First-principles data

At the PBEsol level, the Ge2O6Ti(001) surface [#5] (17.3 Å thick film) shows a calculated direct band gap of 3.745 eV.
According to HSE06@PBE, the alpha-quartz O2Si(0001) surface [#154] (9.1 Å thick film) has a calculated direct band gap of 5.699 eV. In experiments on bulk O2Si (P42/mnm), the optical gap is 8.75 eV (single crystal, 290 K, optical absorption threshold).
At the LDA (VWN) level, HfPtS2Se2 [#6] shows a calculated direct band gap of 0.608 eV.
At the PBEsol level, the ordered Cs0.5K0.5HF2(100) surface [#97] (11.9 Å thick film) (remark: doubtful: the cells may differ in a second way, such as a distortion that only some of them made, so their differences needn't come from the stated change) shows a calculated direct band gap of 6.432 eV.
According to HSE06@PBE, the GeN2OSi(100) surface [#4] (19.2 Å thick film) has a calculated direct band gap of 4.566 eV.
At the optB88-vdW level, the ordered Ge0.5Si0.5O2(010) surface [#65] (9.2 Å thick film) shows a calculated direct band gap of 1.923 eV.
According to HSE06@PBE, the zinc blende CHf(110) surface (7.1 Å thick film) has a calculated direct band gap of 1.052 eV.
According to PBE, tetragonal perovskite HfO3Sr has a calculated direct band gap of 4.261 eV. Experimentally, HfO3Sr (Pnma) has a band gap of 6.1 eV (film, spectroscopic ellipsometry).
At the HSE06@PBE level, an isolated sheet of orthorhombic GeS (layer count 4) shows a calculated direct band gap of 1.954 eV. Experiment gives bulk GeS (Pnma) a smallest direct gap of 1.6 eV (single crystal, room-temperature absorption).
At the LDA level, the (110) surface of AgGaTe2 [I-42d] (11.1 Å film) shows a calculated direct band gap of 1.153 eV. In experiments on bulk AgGaTe2 (I-42d), the band gap is 1.32 eV.
According to AM05, In2GaAlN4 [Cm] has a calculated direct band gap of 0.790 eV.
At the PBE0@PBE level, the SeZn(110) surface (6.0 Å thick film) shows a calculated direct band gap of 3.683 eV. Experimentally, bulk SeZn (cubic, F-43m) has a band gap of 2.67 eV (300 K).
According to PBEsol, the ordered CdS0.5Se0.5(11-20) surface [#156] (6.3 Å thick film) has a calculated direct band gap of 1.885 eV.
At the HSE06 level, the Pb6S5Se(100) surface [#12] (19.2 Å thick film) shows a calculated direct band gap of 0.847 eV.
According to HSE06@PBE, the GeN4Si2(010) surface [#11] (4.4 Å thick film) has a calculated direct band gap of 2.020 eV.
According to PBEsol, the ordered Sc0.8Al0.2N(110) surface [#139] (6.6 Å thick film) has a calculated direct band gap of 0.412 eV.